According to PBE, MgHf2Ta4Rh4 (R-3m, rhombohedral) has a theoretical density of 13.42 g cm⁻³, a signed distance to the hull of all other phases (positive above) of 56 meV/atom, a cohesive energy E_c of 6.87 eV per atom and a total density of states (TDOS) at E_F of 0.74 per eV per atom. At the r2SCANh level, Y2V2O3S2 (I4/mmm) shows an average volume per atom of 14.8 Å³/atom. At the r2SCAN+U level, Cs2NaMnO4 (P21/m, monoclinic) shows a reaction energy for O2 evolution of 5.59 eV per molecule and a mass loss as O2 in the first decomposition step of 3.9 %. At the PBE level, Cs2BaEuI6 (P31c, trigonal) shows a theoretical density of 3.69 g cm⁻³, a signed distance to the hull of all other phases (positive above) of 14 meV/atom and a cohesive energy E_c of 2.98 eV per atom. According to r2SCAN+U, MnTaO3F3 (R3, rhombohedral) has a theoretical density of 5.69 g cm⁻³ and a signed distance to the hull of all other phases (positive above) of 73 meV/atom. Experiment gives Mg2SiO4 (forsterite, Pnma) a band gap of 8.4 eV (single crystal). At the r2SCAN+U level, magnesium orthosilicate (Fddd, orthorhombic) shows a theoretical lowest direct bandgap of 5.15 eV. At the r2SCAN+rVV10 level, aluminum iodate (P63, hexagonal) shows a formation energy per atom of -0.93 eV per atom. Measurements on LiAlO2 (P41212) find a formation enthalpy of -1190 kJ/mol (298 K, Kubaschewski's thermochemical tables). At the the RPA on formation and cohesion (on PBEsol's orbitals) level, tetragonal γ-lithium aluminum oxide shows a compound formation energy from RPA total energies of -2.98 eV per atom and a cohesive energy E_coh from ACFDT-RPA of 5.35 eV per atom. At the r²SCAN level, PdAu2Bi3 (P63/mcm, hexagonal) shows a theoretical density of 12.64 g cm⁻³, a signed distance to the hull of all other phases (positive above) of -16 meV/atom, a cohesive energy E_c of 3.08 eV per atom and a total density of states (TDOS) at E_F of 0.40 per eV per atom. In the lab, MgCl2 (R-3m) shows a band gap of 7.5 eV (estimated from Cl K X-ray emission and absorption spectra). According to HSE06, magnesium dichloride (Pa-3, cubic) has a theoretical bandgap energy of 5.69 eV. At the r²SCAN level, MgMn2SbO6 (P1, triclinic) shows a total magnetic moment per atom of 0.10 μB per atom. According to r²SCAN, RhAsS (Pca21, orthorhombic) (NSP calculation) has a theoretical lowest direct bandgap of 1.76 eV. At the r2SCAN+rVV10 level, Bi3O4I (P4/mmm, tetragonal) shows a formation energy per atom of -1.28 eV per atom. At the r2SCAN+rVV10 level, LiAlC (R-3m, rhombohedral) shows a total magnetic moment per atom of 0.00 μB per atom. At the r2SCAN+D3 level, KAgBi2S4 (Cmc21) shows a theoretical density of 5.58 g cm⁻³ and a signed distance to the hull of all other phases (positive above) of 23 meV/atom. At the r²SCAN level, Li2CoSe2 (Pmma, orthorhombic) shows a total magnetic moment per atom of 0.00 μB per atom. At the r²SCAN level, rubidium cyanate (R3m, rhombohedral) shows a theoretical bandgap energy of 4.72 eV. At the r²SCAN level, Re3OsN (P-3m1, trigonal) shows a bulk modulus B_0 of 410 GPa. At the r²SCAN level, BaCdS2 (Pnma, orthorhombic) shows a bulk modulus B_0 of 32 GPa. At the HSE06 level, tetragonal indium monotelluride shows a total magnetic moment per atom of 0.00 μB per atom. According to r²SCAN, Rb5Tl2In2I9 (P-3m1, trigonal) has a formation energy per atom of -1.23 eV per atom. According to r²SCAN, Al(OH)F2 (C2/c, monoclinic) has a bulk modulus B_0 of 70 GPa. According to PBE, Ca2AsBr (R-3m, rhombohedral) has an average volume per atom of 28.9 Å³/atom. According to r²SCAN, ScZrPd (I4mm, tetragonal) has a total magnetic moment per atom of 0.00 μB per atom. According to r²SCAN, BaZr2N2Se2 (Immm) has a total magnetic moment per atom of 0.00 μB per atom. According to r²SCAN, ScPS (P4/nmm) has a total magnetic moment per atom of 0.00 μB per atom. According to r2SCAN+rVV10, NiMn2GeO6 (R-3, rhombohedral) has an average volume per atom of 9.7 Å³/atom. According to HSE06, Na6Hg5O8 (C2/m, monoclinic) has a theoretical bandgap energy of 2.64 eV. According to r²SCAN, LaAuS2 (P63/mmc, hexagonal) has an average volume per atom of 31.2 Å³/atom. At the HSE06 level, CsGaO2 (Fd-3m) shows an average volume per atom of 18.7 Å³/atom. At the r2SCANh level, Cs2SiS3 (C2/m) shows a theoretical bandgap energy of 4.07 eV. According to HSE06, arsenic pentafluoride (I4, tetragonal) has a theoretical bandgap energy of 6.93 eV.